HSEsol predicts that a sheet of NaBiCl4 in C2/m (2 layers) has a calculated lowest direct band-gap energy E<sub>dir</sub> of 3.803 eV.

GGA-PBEsol predicts that a (100)-oriented surface of ZnNaP in P4/nmm (film thickness 10.0 Å) has a calculated lowest direct band-gap energy E<sub>dir</sub> of 0.588 eV.

Experiment gives SnO (P4/nmm) a smallest direct gap of 2.5 eV. LDA predicts that alpha-SnO in P4/nmm has a calculated lowest direct band-gap energy E<sub>dir</sub> of 1.989 eV.

HSE06 gives TiSiO<sub>4</sub> in Cmmm a calculated lowest direct band-gap energy E<sub>dir</sub> of 2.596 eV.

Experimentally, Bi2Se2Te (alloy, R-3m) has a band gap of 0.25 eV (ARPES at 10-80 K). GLLB-SC predicts that skippenite (Bi<sub>2</sub>Se<sub>2</sub>Te) in R-3m has a calculated lowest direct band-gap energy E<sub>dir</sub> of 1.475 eV.

HSE06@PBE gives GaIn<sub>3</sub>TeSe<sub>3</sub> in Cm a calculated lowest direct band-gap energy E<sub>dir</sub> of 0.848 eV.

Measurements on MoTe2 (P63/mmc) find a smallest direct gap of 1.06 eV (roughly, as the A exciton's energy, at an unstated temperature, by spectroscopic ellipsometry, on exfoliated multilayer flakes). LDA gives a free-standing 2D crystal of 2H-MoTe<sub>2</sub> in P6<sub>3</sub>/mmc (4L) a calculated lowest direct band-gap energy E<sub>dir</sub> of 1.034 eV.

GGA-PBEsol gives a (100)-oriented surface of AlKF<sub>4</sub> in I-4m2 (film thickness 11.0 Å) a calculated lowest direct band-gap energy E<sub>dir</sub> of 6.327 eV.